HfGeS (P4/nmm, #129) by PBEsol → volume 17 Å³/atom [measured: volume 17.25 Å³/atom (diffraction)]
Co4Ru3Ni (P-4m2) by SevenNet-l3i5 (machine-learned potential) → volume 12 Å³/atom
Sr2ZnPAs (P21/m) by HSE06 → volume 28 Å³/atom
CoSbP (P2$_{1}$/c, #14) by HSE06 → volume 16 Å³/atom
NaCoNi$_{2}$O$_{6}$ (C2/m, #12) by r2SCAN → volume 11 Å³/atom
CuAgO$_{2}$ (I4$_{1}$22, #98) by PBEsol → volume 12 Å³/atom [measured: CuAgO2 (R-3m): volume 12.39 Å³/atom (diffraction)]
RbAgCl$_{3}$ (C2/c, #15) by SevenNet-l3i5 (machine-learned potential) (remark: doubtful: it relaxed to a cell whose proportions differ from the given one's by over 8%) → volume 35 Å³/atom
Li$_{4}$NbSnF$_{12}$ (C2/m, #12) by PBEsol → volume 11 Å³/atom
Ni$_{5}$AsTeSe (Cmcm, #63) by rev-vdW-DF2 → volume 15 Å³/atom
Mg$_{2}$Ga (P6$_{3}$/mmc, #194) by PBEsol → volume 20 Å³/atom [measured: Mg2Ga (P-62c): volume 20.15 Å³/atom (diffraction)]
NaLi$_{3}$Be$_{4}$Sb$_{4}$ (I4mm, #107) by HSE06 → volume 19 Å³/atom
InGa$_{4}$P$_{4}$As (R3m, #160) by r2SCAN+rVV10 → volume 22 Å³/atom
MgNiSi (Pnma, #62) by r2SCAN+rVV10 → volume 14 Å³/atom
Sc$_{2}$Sb$_{2}$SeS$_{5}$ (Pm, #6) by BEEF-vdW → volume 26 Å³/atom
Ti2NiAl (I4/mmm) by PBEsol → volume 14 Å³/atom
ScMnGe (P$\bar{6}$2m, #189) by SevenNet-l3i5 (machine-learned potential) → volume 16 Å³/atom
Sc8Te3Se (Amm2) by PET-OMat-S (machine-learned potential) → volume 22 Å³/atom
SrCaSn$_{2}$Te$_{4}$ (P2/m, #10) by r2SCAN → volume 34 Å³/atom
Sr$_{3}$Co$_{2}$RhIr$_{3}$Ge$_{6}$ (F222, #22) by MACE-MPA-0 (machine-learned potential) → volume 19 Å³/atom
MgCdZnSe$_{2}$S (C2, #5) by LDA → volume 24 Å³/atom
Zr$_{6}$Ga$_{2}$P (P$\bar{6}$2m, #189) by PET-OMat-S (machine-learned potential) → volume 20 Å³/atom
RuCuZn$_{2}$ (Fm$\bar{3}$m, #225) by PBEsol → volume 13 Å³/atom
PbTaNbV$_{2}$O$_{11}$ (R3m, #160) by r2SCAN → volume 15 Å³/atom
Ti2Mo2Rh (I4/mmm) by PBEsol → volume 15 Å³/atom
Ba2Bi (I4/mmm) by PBEsol → volume 43 Å³/atom
Ba$_{8}$Ir$_{4}$CuAu$_{3}$ (R3m, #160) by r2SCAN → volume 38 Å³/atom
Ni$_{3}$Cu$_{2}$Al$_{3}$ (P$\bar{1}$, #2) by PET-OMat-S (machine-learned potential) → volume 12 Å³/atom
SrHOBr (C2/m, #12) by r2SCAN → volume 21 Å³/atom
Cs$_{2}$ThIBr$_{5}$ (I4mm, #107) by HSE06 → volume 44 Å³/atom
Ta4Mo3 (P6/mmm) by r2SCAN → volume 17 Å³/atom
La$_{5}$Sn$_{2}$Ge (Pbam, #55) by PET-OMat-S (machine-learned potential) → volume 33 Å³/atom
BaH$_{4}$O$_{2}$Br$_{2}$ (C2/c, #15) by PBEsol → volume 15 Å³/atom